Calculated properties

At the GGA-PBE level, a neutral phosphorus vacancy (V$_\text{P}$) (site 2 of 3) in a sheet of SiP (periodic cell with 36 atoms) (remark: doubtful) shows a workfunction of 5.25 eV.
According to GGA-PBEsol, the (001) surface plane of B20 MnSi (11.2 Å thick layer) has a workfunction of 4.36 eV.
At the GGA-PBEsol level, the (11-20) surface plane of NiZnSn$_{2}$ (space group P-3m1, No. 164) (4.2 Å thick layer) shows a workfunction of 4.48 eV.
At the RPBE level, the (11-20) surface plane of NaFeO$_{2}$ (space group R-3m, No. 166) (5.7 Å thick layer) shows a workfunction of 3.00 eV.
According to HSE06 hybrid DFT, a 2D sheet of graphite (C) (space group P6$_{3}$/mmc, No. 194) (2-layer-thick film) (remark: doubtful) has a workfunction of 4.34 eV. Experiment gives C (graphene, P63/mmc) a work function of 4.5 eV (monolayer, UPS).
At the GGA-PBEsol level, the (110) surface plane of CuSn$_{4}$ (space group Ccce, No. 68) (8.3 Å thick layer) shows a workfunction of 4.11 eV.
At the GGA-PBE level, the (10-10) surface plane of CdMnTe$_{2}$ (space group P-3m1, No. 164) (3.7 Å thick layer) (remark: not the ground state) shows a workfunction of 4.51 eV.
According to PBE+rVV10L, the (111) surface plane of Nb$_{3}$Sn (space group Pm-3m, No. 221) (9.6 Å thick layer) has a workfunction of 4.63 eV.
At the optB88-vdW level, the (100) surface plane of Nb$_{2}$AsP (space group Imm2, No. 44) (5.0 Å thick layer) shows a workfunction of 4.83 eV.
At the GGA-PBEsol level, the (11-20) surface of Ti2NO (space group R-3m) (9.0 Å film) shows a workfunction of 3.10 eV.
According to GGA-PBE, a 2D sheet of SnWS$_{2}$Se$_{2}$ has a workfunction of 5.69 eV.
According to GGA-PBEsol, a (111) film of ZrIr3 (about 9 Å thick, with Al for the outermost Ir) has a workfunction of 4.01 eV.
At the PBE+D3(BJ) level, a 2D sheet of TiVTe$_{4}$ (space group P2/m, No. 10) (number of layers: 1) shows a workfunction of 4.71 eV.
According to DFT-LDA, a (111) surface slab of PdAu$_{3}$ (≈9-Å-thick layer) has a workfunction of 5.67 eV.
According to GGA-PBE, the (001) surface plane of B31 NiSi (11.2 Å thick layer) has a workfunction of 4.44 eV. When NiSi (Pnma) is measured, the work function is 4.84 eV.
At the DFT-LDA level, the (010) surface of FeCo2Pt (space group C2/m) (6.4 Å film) shows a workfunction of 4.91 eV.
According to rev-vdW-DF2, the (100) surface of AgPt3Au2 (space group C2) (7.0 Å film) has a workfunction of 5.84 eV.
At the r2SCAN meta-GGA level, the (010) surface plane of VW$_{3}$ (space group Cmmm, No. 65) (11.1 Å thick layer) shows a workfunction of 4.86 eV.
According to GGA-PBE, the (101) surface plane of LaFe$_{2}$P$_{2}$ (space group I4/mmm, No. 139) (3.6 Å thick layer) (remark: doubtful) has a workfunction of 4.39 eV.
At the DFT-LDA level, the (100) surface plane of Ti$_{8}$CN$_{3}$ (space group Cmmm, No. 65) (10.4 Å thick layer) shows a workfunction of 2.93 eV.
According to GGA-PBEsol, the (11-20) surface of MoTiC2 (space group P-6m2) (7.1 Å film) has a workfunction of 4.07 eV.
According to GGA-PBEsol, the (101) surface plane of CsMn$_{2}$P$_{2}$ (space group I4/mmm, No. 139) (7.3 Å thick layer) has a workfunction of 3.80 eV.
At the GGA-PBEsol level, the (11-20) surface plane of GeSiC (space group P3m1, No. 156) (8.2 Å thick layer) shows a workfunction of 4.58 eV.
According to GGA-PBE, the (100) surface plane of beta-Sn-type InSb (5.8 Å thick layer) has a workfunction of 4.41 eV. Experimentally, InSb (F-43m) has a work function of 4.62 eV.
At the r2SCAN meta-GGA level, the (010) surface plane of TiPdSi$_{2}$ (space group Pmc2$_{1}$, No. 26) (14.3 Å thick layer) shows a workfunction of 4.71 eV.
At the DFT-LDA level, the (111) surface plane of In (space group Im-3m, No. 229) (7.7 Å thick layer) shows a workfunction of 4.10 eV. Experimentally, In (I4/mmm) has a work function of 4.09 eV (polycrystal, photoelectric effect).
At the PW91 level, the (001) surface plane of Zr$_{2}$Ag (space group I4/mmm, No. 139) (6.0 Å thick layer) shows a workfunction of 3.88 eV.
At the GGA-PBE level, the (010) surface plane of Ni$_{2}$GeSi (space group Pmc2$_{1}$, No. 26) (16.9 Å thick layer) shows a workfunction of 4.41 eV.
According to PW91, the (101) surface plane of beta-Sn (space group I4$_{1}$/amd, No. 141) (11.3 Å thick layer) has a workfunction of 4.04 eV. As measured, Sn (I41/amd) has a work function of 4.28 eV (photoelectric).
At the RPBE level, the (11-20) surface plane of VNbC$_{2}$ (space group P-6m2, No. 187) (8.8 Å thick layer) shows a workfunction of 3.52 eV.
At the GGA-PBEsol level, the (010) surface of ZrMoP2 (space group Imm2) (5.1 Å film) shows a workfunction of 4.32 eV.
According to vdW-DF-cx, the (001) surface plane of Ca$_{2}$InN (space group Cmcm, No. 63) (12.5 Å thick layer) has a workfunction of 3.31 eV.